DFT results

formula  space group  system  functional  remark  result  expt.
monoclinic lead selenate (PbSeO₄)  P2₁/c  neutral V_{O} (site 3 of 4), pure-element reservoirs, 24-atom supercell  MACE-MPA-0 (machine-learned potential)  -  formation enthalpy 0.84 eV  -
(101) tetragonal La₅YAg₄ surface  P4/mmm  11.0 Å thick layer  optB88-vdW  -  vacuum work function 3.57 eV  -
Mg2Pd3Sb  P-3m1  (11-20) surface, 6.8 Å film  DFT (r2SCAN)  -  theoretical band gap 0.00 eV  -
Nb₂CSSe  -  neutral V_{Nb} (6-fold site) in a sheet, simulation box of 35 atoms  r²SCAN+rVV10+SOC  doubtful  vacuum work function 5.38 eV  -
tetragonal Nb₂Rh₂InSb  I4̄2d  neutral Rh_{In}, pure-element reservoirs, 24-atom supercell  PET-OMat-S (machine-learned potential)  -  formation enthalpy 1.99 eV  -
tetragonal Ta₄CoP  I422  neutral V_{P}, simulation box of 24 atoms  DFT (r2SCAN)  -  near-Fermi-level density of states (DOS, window half-width ≈ 0.4 eV) 0.815 states/eV per atom  -
monoclinic LaScGeO₅  C2/c  Zr_{La}, 1 out of 4  PET-OMat-S (machine-learned potential)  -  energy of substitution 2.33 eV  -
chalcopyrite copper indium sulfide  I4̄2d  Zr_{Cu}, 1 out of 8  GAM  doubtful: the moment doesn't fit the electron count, so bands are partly filled on this k-mesh  net spin magnetic moment per cell 1.972 Bohr magnetons; highest spin moment of any atom 1.033 Bohr magnetons  -
monoclinic V₄Co₅RhPt₂  Cm  -  MACE-MPA-0 (machine-learned potential)  -  formation energy from the elements -0.25 eV/atom  -
hexagonal tungstic oxide  P6/mmm  Mn_{W}, dopant: Mn, 11.1%  r²SCAN+rVV10  -  theoretical widest gap in the density of states around E_F 0.674 eV; theoretical energy of the lowest unoccupied state relative to the highest occupied state 0.000 eV  WO3 (P6/mmm): band gap = 2.81 eV (nanostructure, UV-vis diffuse reflectance)
(110) orthorhombic Rb₂PdCl₃I surface  Amm2  8.2 Å thick layer  sX-LDA  -  theoretical band gap 2.30 eV  -
orthorhombic HgZnS₂  Pna2₁  -  r²SCAN+SOC  doubtful: it includes the strain energy of another functional's geometry  formation energy from the elements -0.62 eV/atom  -
(110) tetragonal Sc₅Co₄Ga surface  P4/mmm  8.8 Å thick layer  PET-OMat-S (machine-learned potential)  -  surface energy per unit area 1.44 J m-2  -
InAlGaN3  Pmn21  -  PET-MAD-S 1.6+D3(BJ) (machine-learned potential)  -  V/N 12.2 Å^3/atom  -
orthorhombic Na₃LiCa₂N₂I₂  Fmmm  -  DFT (r2SCAN)  -  theoretical widest gap in the density of states around E_F 0.425 eV; theoretical energy of the lowest unoccupied state relative to the highest occupied state 0.425 eV  -
AgAuSn2Sb2  Pca21  -  PET-MAD-S 1.6 (machine-learned potential)  -  Voigt–Reuss–Hill shear modulus 14.10 GPa; Young's modulus (Voigt–Reuss–Hill average) 39.57 GPa; highest zone-center phonon frequency of the computed cell 172.5 cm⁻¹; polycrystalline Poisson's ratio ν (Hill average) 0.404; polycrystalline P-wave velocity 3.211 km s⁻¹; aggregate shear-wave velocity V_S 1.291 km s⁻¹  -
orthorhombic BaSrZnBi₂  Cmc2₁  -  hybrid DFT (HSE06)  -  theoretical band gap 0.45 eV  -
(101̄0) trigonal CoAl₅ surface  P3̄m1  9.7 Å thick layer  hybrid DFT (HSE06)  doubtful  vacuum work function 4.13 eV  -
trigonal Sc₂CF₂  P3̄m1  two-dimensional structure, 4-layer stack  r²SCAN+rVV10  -  theoretical minimum direct band gap 1.717 eV  -
cubic PdCu₄Sb  F4̄3m  neutral Sb_{Cu}, pure-element reservoirs, 24-atom supercell  hybrid DFT (HSE06)  doubtful: it includes the strain energy of another functional's geometry  formation enthalpy 0.19 eV  -
(101) tetragonal Ti₅WRu₄ surface  P4/mmm  9.0 Å thick layer  DFT-PBEsol  -  surface energy per unit area 3.14 J m-2  -
orthorhombic In₃Ga₃Al₂P₈  Pmm2  neutral V_{Al} (site 1 of 2), simulation box of 64 atoms  hybrid DFT (HSE06)  -  theoretical widest gap in the density of states around E_F 1.696 eV; theoretical energy of the lowest unoccupied state relative to the highest occupied state 0.000 eV  -
tetragonal Cr₄Ga  I4/m  -  OFR2  doubtful: it includes the strain energy of another functional's geometry  formation energy from the elements 0.02 eV/atom  -
rhombohedral Fe₄PtNi₃  R3m  -  EAM (force field)  -  K_0 146 GPa  -